{"compound": "2H-CuGaO2", "space_group": "P63/mmc", "system": "+1% biaxial strain in the (0001) plane", "method": "GGA-PBEsol", "wavenumber of the lowest-lying optical phonon at the Brillouin zone centre (negative if imaginary) [1/cm]": 51.79}
{"compound": "Ta2O5", "space_group": "I4/mmm, No. 139", "system": "under 10 GPa", "method": "GGA-PBE", "computed minimum direct band gap [eV]": 1.958, "measured": "Ta2O5 (Amm2) at ambient pressure: band gap = 4.0 eV (powder, diffuse reflectance)"}
{"compound": "ScCd2SbO6", "space_group": "Fm-3m", "method": "GGA-PBE", "remark": "doubtful", "average DOS within approximately ±0.2 eV of the Fermi level [states/eV per atom]": 0.040}
{"compound": "Pb2ZrNbO6", "space_group": "P4mm", "method": "GGA-PBE", "average DOS within approximately ±0.2 eV of the Fermi level [states/eV per atom]": 0.271}
{"compound": "TiSiC2", "space_group": "R3m, No. 160", "system": "biaxially strained by +2% in the (0001) plane, cell otherwise fixed", "method": "r²SCAN", "remark": "without LO-TO splitting", "highest optical phonon frequency at Γ [1/cm]": 740}
{"compound": "ZrVN2", "space_group": "R-3m", "system": "at 6 GPa", "method": "r²SCAN", "ΔV/V [%]": -2.047}
{"compound": "MgZnO2", "space_group": "C2/m", "system": "-1.2% uniaxial strain along [100]", "method": "PBE+D3", "remark": "doubtful", "mh* (harmonic average over directions) [m₀]": 0.936}
{"compound": "ordered SrHf0.5Ti0.5O3", "space_group": "Fm-3m, No. 225", "system": "under biaxial strain of -2% in the (001) plane", "method": "GGA-PBEsol", "mean in-plane stress (negative in compression) [GPa]": -8.898}
{"compound": "beta-BiI", "space_group": "C2/m", "system": "+4.5% biaxial strain in the (001) plane", "method": "PBE+D3(BJ)", "electron band mass [m₀]": 0.15, "measured": "BiI (C2/m): electron mass = 0.15 m_e (2.6e+18 carriers per cm³, in the basal plane, Shubnikov-de Haas cyclotron mass)"}
{"compound": "Ni5Hg4Ga", "space_group": "P4/m, No. 83", "method": "r²SCAN", "formation energy [eV/atom]": 0.10}
{"compound": "LuTlSe2", "space_group": "R-3m", "method": "GGA-PBEsol", "average volume per atom [Å^3/atom]": 26.8}
{"compound": "GeHf2N4", "space_group": "Pm, No. 6", "method": "HSE06@PBE", "computed minimum direct band gap [eV]": 2.759}